First-principles data

* Na3TeH (Pm-3m): r²SCAN-L volume 20.5 Å³/atom
* InBiO4 (P2/c): PBEsol volume 13.1 Å³/atom
* trigonal AsP (P-3m1, #164), at 6 GPa: LDA volume 17.8 Å³/atom
* MgNb2Ni3 (P4/mmm), -1.6% biaxial strain in the (001) plane: PET-OMAD-S (machine-learned potential) volume 13.6 Å³/atom
* chalcopyrite ZnSiP2 (I-42d): HSE03 volume 19.1 Å³/atom
* rhombohedral Co3NiSi4 (R3, #146): PET-OMAD-S (machine-learned potential) volume 10.6 Å³/atom
* monoclinic Sn2Pb2Se2STe (Cm, #8): r²SCAN volume 29.4 Å³/atom
* monoclinic Cu2SbPS8 (C2, #5): vdW-DF3-opt2 volume 23.9 Å³/atom
* tetragonal Bi2AgAu3 (I4/mmm, #139): SevenNet-0 (machine-learned potential) volume 25.2 Å³/atom
* orthorhombic Pd5Mg (Cmmm, #65), at 4.5 GPa: vdW-DF-cx volume 14.5 Å³/atom
* trigonal HfSSe (P3m1, #156): rVV10 volume 24.1 Å³/atom
* tetragonal Ir6RuZr (P4/mmm, #123): OFR2 volume 14.7 Å³/atom
* zinc blende indium mononitride: LDA volume 15.1 Å³/atom [observed: InN (P63mc): volume = 15.39 Å³/atom (diffraction)]
* tetragonal ZrSc4Mg3 (P4/mmm, #123): PET-OMat-S (machine-learned potential) volume 23.6 Å³/atom
* cubic RhMnTiSi (F-43m, #216): PBEsol volume 12.4 Å³/atom
* Ir2CuZn (P4mm), -0.75% uniaxial strain along [100]: r²SCAN+rVV10 volume 13.3 Å³/atom